Computed values

formula; space group; system; functional; result; lab value
CuAgHgSnS4; I-4; +1.5% biaxial strain in the (001) plane; HSE06; "computed minimum direct band gap 0.814 eV; E(ε) − E(0) 1.853 meV per atom; avg. in-plane stress (+ = tension) 0.914 GPa"; -
Ge8S3Se4Te; R3m; -; HSE06; computed minimum direct band gap 0.942 eV; -
hexagonal KIrS2; P63/mmc; -; DD-r2SCANH; computed minimum direct band gap 2.297 eV; -
rhombohedral Rb2PbSe2O8; R-3m; at the lattice parameters of K2PbSe2O8; DSH; computed minimum direct band gap 7.369 eV; -
trigonal CsYHgF6; P312; under uniaxial strain of +1% in the [0001] direction; HSE12+SOC; computed minimum direct band gap 5.913 eV; -
monoclinic Li5GaO4 (pentalithium gallate); P2/m; at the lattice parameters of Li5InO4; HSE06; computed minimum direct band gap 4.784 eV; -
trigonal Cd4Hg2STe5; P3m1; (0001) plane strained biaxially by +2%, remaining dimensions unchanged; HSE06; "computed minimum direct band gap 0.422 eV; E(ε) − E(0) 7.751 meV per atom; avg. in-plane stress (+ = tension) 1.753 GPa"; -
Al4P3As; P-4m2; -1.6% uniaxial strain along [100]; PBEsol; computed minimum direct band gap 1.279 eV; -
tetragonal Fr2CsBiH2F4; I4/mmm; -; HSE06; "computed minimum direct band gap 3.219 eV; mh* (harmonic average over directions) 0.711 m_0"; -
tetragonal B3N2P; I-4m2; under uniaxial strain of -0.8% in the [110] direction; HSE06; computed minimum direct band gap 2.602 eV; -
K2RbOBr; P4/mmm; -; DD-RSH-CAM; computed minimum direct band gap 3.462 eV; -
tetragonal ordered Sn0.8Ge0.2Te; I4; -; DD-RSH-CAM; computed minimum direct band gap 0.619 eV; -
orthorhombic ordered Sc0.75Ga0.25N; Cmmm; (010) plane strained biaxially by -1.5%, remaining dimensions unchanged; N12-SX; computed minimum direct band gap 1.531 eV; -
Rb2TaNbO6; Imm2; -; HISS; computed minimum direct band gap 4.418 eV; -
Cd6HfO8; Fm-3m; -; HLE16; computed minimum direct band gap 1.624 eV; -
tetragonal ZnIn2SiN4; I-42m; -; HSE06; computed minimum direct band gap 2.328 eV; -
trigonal AsSeBr; P3m1; -; HSE06+D3(BJ); "computed minimum direct band gap 1.590 eV; mh* (harmonic average over directions) 0.705 m_0"; -
palmierite-type strontium orthovanadate; -; -; LDA; computed minimum direct band gap 3.786 eV; band gap 3.45 eV (powder, 295 K, UV-visible diffuse reflectance)
monoclinic RbNaZnO2; C2/c; at the lattice parameters of KNaZnO2; DD-r2SCANH; computed minimum direct band gap 5.202 eV; -
hexagonal BaCdOPo; P63mc; -; TASK; computed minimum direct band gap 2.098 eV; -
rhombohedral ordered Cd0.25Zn0.75Se; R3m; (11-20) plane strained biaxially by +2.4%, remaining dimensions unchanged; HSE06; "computed minimum direct band gap 1.621 eV; E(ε) − E(0) 11.56 meV per atom; avg. in-plane stress (+ = tension) 2.984 GPa"; Cd0.25Zn0.75Se (alloy, F-43m): band gap 2.46 eV (film, 15 K, photoluminescence)
orthorhombic Sc2SSe2; Immm; -; mTASK; computed minimum direct band gap 2.100 eV; -
wurtzite carborundum; -; +3% shear deformation between [1-100] and [0001]; r²SCAN; computed minimum direct band gap 4.486 eV; unstrained SiC (3C, F-43m): smallest direct gap 6.0 eV (298 K)
trigonal HfPtSe3Te; P3m1; -0.75% equibiaxial strain in (0001); HSEsol; computed minimum direct band gap 1.324 eV; -
rhombohedral CaGeF6; R-3; -; PBE0; computed minimum direct band gap 9.806 eV; -
GeSi6C7; R3m; -; HISS+SOC; computed minimum direct band gap 4.699 eV; -
tetragonal LaBiO2I2; P4mm; -; HSE06; "computed minimum direct band gap 2.822 eV; mh* (harmonic average over directions) 0.695 m_0"; -
hexagonal FrScO2; P63/mmc; -; HSE03+SOC; computed minimum direct band gap 3.996 eV; -
rhombohedral NaPbSeCl; R3m; -; DD-r2SCANH; computed minimum direct band gap 3.246 eV; -
rhombohedral YLaAl2O6; R-3; -; DD-RSH-CAM; computed minimum direct band gap 7.284 eV; -
monoclinic Pb3CdTe4; C2/m; -; HSE06; computed minimum direct band gap 1.436 eV; -
monoclinic ordered Mg0.8Zn0.2O; C2/m; -; HSE06; computed minimum direct band gap 5.769 eV; -